Simulation summary

Compound & Symmetry & Functional & Share of its atoms other than O and H that dissolve or leave as gas at pH 0 and 0 V [%] & Volume of the solids with oxygen that it turns into at pH 0 and 0 V, over its own & Driving force to decompose in water at pH 0 and 0 V [eV per atom] \\
\hline
NaMo3Se3 & P63/m & a Pourbaix diagram (r²SCAN, with tabulated energies of ions and oxides) & 36 & 0.0 & 0.51 \\